At the DFT-HSE06 level, Mn3Al3SiGe2 in Amm2 shows a computed electronic band gap of 1.90 eV.

According to DFT-HSE06, trigonal GeBi₄Se₇ in P3̄m1 has a computed electronic band gap of 0.85 eV.

At the DFT-HSE06 level, orthorhombic Al₅Sb₃Se₃ in Pmm2 (uniaxial strain ∥ [010]: +1.6%) shows a computed electronic band gap of 1.46 eV.

According to DFT-HSE06, Zr8Fe3Pt in C222 (+3.6% shear strain between [001] and [010]) has a computed electronic band gap of 0.00 eV.

At the HISS level, tetragonal CrFe₂Ni₉ in P4/mmm shows a computed electronic band gap of 0.00 eV.

At the DFT (LDA) level, Pb3Hg3S2Te4 in P3m1 shows a computed electronic band gap of 0.00 eV.

At the HISS level, Pt3Fe2Ni2 in Imm2 (at 15 GPa) shows a computed electronic band gap of 0.00 eV.

At the CAM-B3LYP level, Cd3Mg3S2Se4 in P3m1 (-3% uniaxial strain along [11-20]) shows a computed electronic band gap of 4.76 eV.

At the r2SCAN+rVV10 level, cubic TiIrCoPt in F4̄3m shows a computed electronic band gap of 0.00 eV.

According to r2SCAN+SOC, trigonal TaNb₆WC₄ in P3m1 (P = 4 GPa) has a computed electronic band gap of 0.00 eV.

According to r2SCAN-L, monoclinic Ni₄AuIn in C2/m has a computed electronic band gap of 0.00 eV.

According to GW (G0W0 from r2SCAN), monoclinic Rb₄IrO₄ in C2/m has a computed electronic band gap of 2.84 eV.

At the GLLB-SC level, rhombohedral ordered Al₀.₅Ga₁.₅O₃ in R3 ((0001) biaxial strain, ε_∥ = +3%, ε_⊥ = 0) shows a computed electronic band gap of 4.92 eV. As measured, Al0.5Ga1.5O3 (alloy, monoclinic beta, C2/m) has a band gap of 5.15 eV (film, XPS energy loss onset).

According to GW (G0W0 from PBE), cubic NaTaO₃ in Pm3̄m has a computed electronic band gap of 3.65 eV. In experiments on NaTaO3 (orthorhombic, Pnma), the band gap is 4.1 eV (direct).

According to DFT-r2SCAN, rhombohedral MgHg₂Be₂Te₅ in R3m (P = 2 GPa) has a computed electronic band gap of 1.04 eV.

According to DFT (LDA), TiTeSe2 in Pm has a computed electronic band gap of 0.00 eV.

According to TPSSh, monoclinic InSH in Pm has a computed electronic band gap of 2.50 eV.

According to HSEsol, monoclinic CaCoS₂O₈ in C2/m (120° spin-spiral state) has a computed electronic band gap of 4.69 eV.

At the DFT-HSE06 level, trigonal SbGa₅N₅As in P3m1 shows a computed electronic band gap of 0.00 eV.

At the HSEsol level, tetragonal HgF in I4/mmm shows a computed electronic band gap of 2.44 eV.

According to vdW-DF3-opt1, perfluoronaphthalene (C₁₀F₈) (P = 1 GPa) has a computed electronic band gap of 2.96 eV.

According to CAM-B3LYP, orthorhombic ordered Na₃OCl₀.₅Br₀.₅ in Cmmm has a computed electronic band gap of 6.48 eV.

At the HSE06+D3 level, monoclinic ordered ZrSe₁.₅Te₀.₅ in C2/m (uniaxial strain ∥ [010]: +1%) shows a computed electronic band gap of 0.52 eV.

According to TPSSh, cotunnite-type MgH₂ has a computed electronic band gap of 3.00 eV.

According to DD-r2SCANH, tetragonal ordered Cs₀.₅Rb₁.₅S in P4̄m2 has a computed electronic band gap of 3.97 eV.

According to DFT-HSE06, Hf2Co3Ge in P63/mmc has a computed electronic band gap of 0.00 eV.

At the DD-r2SCANH level, Cd4MgHgSe4Te2 in Pmm2 (at 3 GPa) shows a computed electronic band gap of 1.58 eV.

At the DFT-HSE06 level, orthorhombic Sc₂ZrNiCu₂Al₃ in Amm2 ((100) biaxial strain, ε_∥ = +2.25%, ε_⊥ = 0) shows a computed electronic band gap of 0.00 eV.

According to HSE12s, orthorhombic HfPtGe in Pnma (under biaxial strain of +0.5% in the (010) plane) has a computed electronic band gap of 0.00 eV.

According to DFT-HSE06, TaZnPd6 in P-6m2 has a computed electronic band gap of 0.00 eV.

At the DFT-PBEsol level, rhombohedral SnRhF₆ in R3̄ shows a computed electronic band gap of 0.00 eV.

At the DD-r2SCANH level, monoclinic C₃H₉ClSi in P2₁/m (P = 2 GPa) shows a computed electronic band gap of 9.71 eV.